Volume: theory against experiment

### LiBiPd2O4 (P4/nmm)
| source | value | notes |
|---|---|---|
| HSE | 13.15 Å³/atom | calculated |
| GGA-PBE | 13.46 Å³/atom | calculated |
| r²SCAN | 13.01 Å³/atom | calculated |
| SevenNet-0 (machine-learned potential) | 13.54 Å³/atom | calculated |
| expt. | 13.00 Å³/atom | diffraction |

### C10H24Br6Ga2P2 (P-1)
| source | value | notes |
|---|---|---|
| r²SCAN+rVV10 | 12.77 Å³/atom | calculated |
| expt. | 13.21 Å³/atom | 120 K, diffraction |

### Na3AlP3O9N (P213)
| source | value | notes |
|---|---|---|
| r²SCAN | 11.75 Å³/atom | calculated |
| expt. | 11.73 Å³/atom | 293 K, diffraction |

### NaSr4B3N6 (Im-3m)
| source | value | notes |
|---|---|---|
| GGA-PBE | 15.57 Å³/atom | calculated |
| GGA-PBEsol | 14.98 Å³/atom | calculated |
| LDA | 14.62 Å³/atom | calculated |
| LAK | 15.56 Å³/atom | calculated |
| r²SCAN | 15.28 Å³/atom | calculated |
| expt. | 15.48 Å³/atom | diffraction |

### C4H4N4O (P21/c)
| source | value | notes |
|---|---|---|
| r²SCAN+rVV10 | 10.7 Å³/atom | calculated |
| expt. | 11.82 Å³/atom | 293 K, diffraction |

### Ce2Zn5Sn (Cmcm)
| source | value | notes |
|---|---|---|
| r²SCAN | 20.89 Å³/atom | calculated |
| expt. | 21.32 Å³/atom | 200 K, diffraction |

### ErCo2Si2 (I4/mmm)
| source | value | notes |
|---|---|---|
| GGA-PBEsol | 14.09 Å³/atom | calculated |
| MACE-MPA-0 (machine-learned potential) | 14.49 Å³/atom | calculated |
| r²SCAN | 14.15 Å³/atom | calculated |
| expt. | 14.56 Å³/atom | 295 K, diffraction |

### OsSe2 (Pa-3)
| source | value | notes |
|---|---|---|
| GGA-PBEsol | 17.49 Å³/atom | calculated |
| r²SCAN-L | 18.14 Å³/atom | calculated |
| PBE0 | 17.47 Å³/atom | calculated |
| HSE | 17.46 Å³/atom | calculated |
| LDA | 17.15 Å³/atom | calculated |
| expt. | 17.52 Å³/atom | diffraction |

### Pu2Ni17 (P63/mmc)
| source | value | notes |
|---|---|---|
| r²SCAN | 12.29 Å³/atom | calculated |
| expt. | 12.56 Å³/atom | diffraction |
| expt. | 12.55 Å³/atom | diffraction |

### Si2H6S (Pbcn)
| source | value | notes |
|---|---|---|
| r²SCAN+rVV10 | 13.56 Å³/atom | calculated |
| expt. | 14.48 Å³/atom | diffraction |

### Gd2Cu(SO4)2(TeO3)2 (P-1)
| source | value | notes |
|---|---|---|
| r²SCAN | 13.63 Å³/atom | calculated |
| r²SCAN+U | 13.64 Å³/atom | calculated |
| expt. | 13.49 Å³/atom | 100 K, diffraction |

### NdZn5 (P6/mmm)
| source | value | notes |
|---|---|---|
| r²SCAN | 17.23 Å³/atom | calculated |
| expt. | 17.88 Å³/atom | diffraction |